First-principles data

rhombohedral BiSnInAu3 (R3) / PET-OMAD-S (machine-learned potential) (remark: without LO-TO splitting) / highest zone-center phonon frequency: 154 cm⁻¹
cubic TcRbF6 (Fm-3m), (110) in-plane biaxial strain of +1% / r2SCAN (remark: without LO-TO splitting) / highest zone-center phonon frequency: 669 cm⁻¹
tetragonal Al2In3P5 (I-4m2) / PET-OMat-S (machine-learned potential) (remark: without LO-TO splitting) / highest zone-center phonon frequency: 418 cm⁻¹
tetragonal Lu2Ba3O7 (I4/mmm), under 12 GPa / r2SCAN (remark: without LO-TO splitting) / highest zone-center phonon frequency: 635 cm⁻¹
Hf2MoPt (Fm-3m) / HSE06 (remark: without LO-TO splitting) / highest zone-center phonon frequency: 203 cm⁻¹
monoclinic Mg5AsP7 (Cm) / PBEsol (remark: without LO-TO splitting) / highest zone-center phonon frequency: 496 cm⁻¹
Ti3Au (P4/mmm) / HSE06 (remark: without LO-TO splitting) / highest zone-center phonon frequency: 264 cm⁻¹
monoclinic Hg2Cd2Mg2TeS5 (C2), +3% axial strain in the [010] direction / HISS (remark: without LO-TO splitting) / highest zone-center phonon frequency: 349 cm⁻¹
orthorhombic Ga3InP3As (Amm2), +1% axial strain in the [001] direction / r2SCAN (remark: without LO-TO splitting) / highest zone-center phonon frequency: 362 cm⁻¹
Rb2AgRhH6 (P-3m1), -4.5% biaxial strain in the (0001) plane, other dimensions held / r2SCAN (remark: without LO-TO splitting) / highest zone-center phonon frequency: 1849 cm⁻¹
V3GaO8 (Cm), -3.6% uniaxial strain along [010] / PBEsol (remark: without LO-TO splitting) / highest zone-center phonon frequency: 922 cm⁻¹
orthorhombic Zr4CN (Cmmm), (010) in-plane biaxial strain of -2% / HSE06 (remark: without LO-TO splitting) / highest zone-center phonon frequency: 630 cm⁻¹
InAl4N2P3 (R3m), +3% biaxial strain in the (10-10) plane, other dimensions held / r2SCAN (remark: without LO-TO splitting) / highest zone-center phonon frequency: 678 cm⁻¹
SrZrO3 (R3c) / r2SCAN (remark: doubtful; without LO-TO splitting) / highest zone-center phonon frequency: 802 cm⁻¹
rhombohedral Pb2TlKBr6 (R3) / MACE-MPA-0 (machine-learned potential) (remark: without LO-TO splitting) / highest zone-center phonon frequency: 139 cm⁻¹
rhombohedral SnLa2CaO6 (R3) / MACE-MPA-0 (machine-learned potential) (remark: without LO-TO splitting) / highest zone-center phonon frequency: 566 cm⁻¹
rhombohedral Al3Sc4N7 (R3m) / PBEsol (remark: without LO-TO splitting) / highest zone-center phonon frequency: 738 cm⁻¹
BaAg2As2 (I4/mmm) / SevenNet-l3i5 (machine-learned potential) (remark: without LO-TO splitting) / highest zone-center phonon frequency: 165 cm⁻¹
GaAl2N3 (Imm2), -1% biaxial strain in the (001) plane / PBEsol (remark: without LO-TO splitting) / highest zone-center phonon frequency: 725 cm⁻¹
orthorhombic MoScN3 (Ama2), (100) in-plane biaxial strain of +3% / PBEsol (remark: without LO-TO splitting) / highest zone-center phonon frequency: 889 cm⁻¹
hexagonal SnRuMg2 (P63/mmc) / PBEsol (remark: without LO-TO splitting) / highest zone-center phonon frequency: 290 cm⁻¹
AlB2-type MgB2 (P6/mmm) / WC (remark: without LO-TO splitting) / highest zone-center phonon frequency: 684 cm⁻¹
orthorhombic V2ZnO6 (Amm2) / r2SCAN (remark: without LO-TO splitting) / highest zone-center phonon frequency: 1078 cm⁻¹ [experiment: V2ZnO6 (C2/m): highest zone-centre phonon = 914 cm⁻¹ (powder, Raman)]
chalcopyrite CuBSe2 (I-42d), (001) in-plane biaxial strain of +1.5%, no out-of-plane cell relaxation / PBEsol (remark: without LO-TO splitting) / highest zone-center phonon frequency: 564 cm⁻¹
ScInBiO2 (I4mm) / PBEsol (remark: without LO-TO splitting) / highest zone-center phonon frequency: 550 cm⁻¹
Lu3YO (Pm-3m), at 0.5 GPa / HSE12s (remark: without LO-TO splitting) / highest zone-center phonon frequency: 213 cm⁻¹
tetragonal Nb3Ta5 (P4/mmm) / PET-OMAD-S (machine-learned potential) (remark: without LO-TO splitting) / highest zone-center phonon frequency: 192 cm⁻¹
monoclinic HgCd5O6 (C2/m) / PBEsol (remark: without LO-TO splitting) / highest zone-center phonon frequency: 417 cm⁻¹
tetragonal PdZr2H2 (I4/mmm) / PBEsol (remark: without LO-TO splitting) / highest zone-center phonon frequency: 1164 cm⁻¹
HgZnSe2 (R3m) / PBEsol (remark: without LO-TO splitting) / highest zone-center phonon frequency: 208 cm⁻¹
Mg4BiPN6 (Cm) / PET-OMat-S+D3(BJ) (machine-learned potential) (remark: without LO-TO splitting) / highest zone-center phonon frequency: 903 cm⁻¹
orthorhombic GaSe (Pnnm) / r2SCAN (remark: without LO-TO splitting) / highest zone-center phonon frequency: 297 cm⁻¹ [experiment: GaSe (ε, P-6m2): highest zone-centre phonon = 308 cm⁻¹ (298 K, A1' mode, Raman)]